Simulation summary

Formula	Symmetry	Functional	Computed energy band gap [eV]	expt.
Ca7 Cd1 In16 O32	P-43m, no. 215	r2SCANh	3.31	-
SrGa2Si2O8	C2/c	HSE06	5.86	-
HgS2	Pa-3	HSE06	0.66	-
Ba1 O6 Sb2	P-31m, no. 162	HSE06	4.88	-
Cd24 Hg7 Mg1 Se32	P-43m, no. 215	HSE06	1.17	-
P7 S16 Sb1 Se8 Zn8	Cm, no. 8	evGW0	2.56	-
fayalite (Fe2SiO4)	-	r2SCAN	0.41	-
Mg2 O3 Zn1	P-3m1, no. 164	DD-RSH-CAM with spin-orbit coupling	6.78	-
Zr4InN2	Cmcm	HSE06	0.00	-
Ag8InAl7S16	I-4	G0W0 with spin-orbit coupling	3.17	-
Ba2P2S6	P21/c	an optimally tuned hybrid with spin-orbit coupling	5.12	band gap 4.3 eV (powder, 295 K, UV-vis diffuse reflectance)
As16 In8 Mg4 Sn3 Tc1	I-4m2, no. 119	HSE06	0.82	-